strontium lead copper oxide SrPbCuO3 (Imm2, no. 44), (100)-oriented surface, 5.3 Å film
functional: MACE-MPA-0 (machine-learned potential)
E_surf: 0.81 J/m²

lanthanum sesquioxide (P-3m1, no. 164), O-site N (6-fold site), under -1% of biaxial strain in the (0001) plane, 1 in 18
functional: DFT-PBEsol
a-axis length: 3.866 Å
lattice constant c: 6.143 Å
⟨dNN⟩ (dopant site, 6-fold coordination): 2.722 Å
per-atom volume change ΔV/V0: 0.474 %

AuBe5-type ZrNi5, Ni-site Ag (16-fold site), 5% Ag
functional: DFT-PBEsol
highest spin moment of any atom: 0.089 μB

2H-gallium(III) antimonide (11-20), 4.4 Å film
functional: DFT-PBE
valence band maximum below the vacuum level: 5.11 eV
lab value: GaSb (F-43m): ionisation energy = 4.91 eV

rubidium hexafluoroarsenate(V) (R-3, no. 148), (11-20)-oriented surface, 11.7 Å film
functional: LAK
EA: 4.10 eV

zinc-blende aluminium arsenide (F-43m, no. 216)
functional: DFT (r2SCAN)
average volume per atom: 22.9 A^3/atom
lab value: volume = 22.67 Å³/atom (diffraction)

TiSiGe (001) (P2/c, no. 13), 9.0 Å film
functional: DFT-PBEsol
E_surf: 1.90 J/m²

HfTiN (Pmn21)
functional: MACE-MPA-0 (machine-learned potential)
shear modulus (VRH average): 95.80 GPa
Young's modulus (Voigt–Reuss–Hill average): 246.3 GPa
Poisson's ratio νH in the Hill approximation: 0.285
longitudinal wave speed cL in a polycrystal: 5.781 km s⁻¹
shear sound speed (polycrystalline): 3.168 km s⁻¹
Debye temperature from elastic constants: 437.0 K

BeGeAs2 (R3m, no. 160), Ge-site Sb, 1 in 7
functional: DFT-PBEsol
remark: doubtful: it includes the strain energy of another functional's geometry
substitutional energy: 1.00 eV

KNaPt4Se3S3 (Cm, no. 8)
functional: WC
remark: doubtful: it includes the strain energy of another functional's geometry
enthalpy of formation: -0.61 eV atom⁻¹

Sn3Si2Ge3 (Cm, no. 8)
functional: SCAN
near-Fermi-level density of states (DOS, window half-width ≈ 0.4 eV): 0.143 states/eV per atom
energy relative to the composition-weighted average of Sn3Ge5 and Sn3Si5 in their Cm forms: 5.046 meV atom⁻¹

Bi4Te2Se (R-3m, no. 166)
functional: DFT-PBEsol
wavenumber of the lowest-lying optical phonon at the Brillouin zone centre (negative if imaginary): 26.53 1/cm

corundum-type In2O3 (R-3c), (0001) surface, 9.6 Å film
functional: DFT (LDA)
valence band maximum below the vacuum level: 6.72 eV
lab value: In2O3 (Ia-3): ionisation energy = 8.15 eV

barium calcium titanium oxide BaCaTi2O6 (P4/mmm, no. 123)
functional: r²SCANh
calculated band-gap energy: 2.98 eV

TiGe2O6 (C2)
functional: MACE-MPA-0 (machine-learned potential)
average volume per atom: 16.3 A^3/atom

scandium indium nitride Sc4InN5 (C2/m, no. 12), (100)-oriented surface, 18.4 Å film
functional: HSE06+D3(BJ)
calculated band-gap energy: 0.46 eV